Measurements on Co2Ta (Fd-3m) find a volume of 12.59 Å³/atom (diffraction). Within PET-OMat-S (machine-learned potential), C15 Co2Ta (Fd-3m, cubic) is found to have a volume per atom of 12.6 Å³/atom.
Within PET-OMat-S (machine-learned potential), Mo3Ta5 (P4/mmm) is found to have a volume per atom of 17.2 Å³/atom.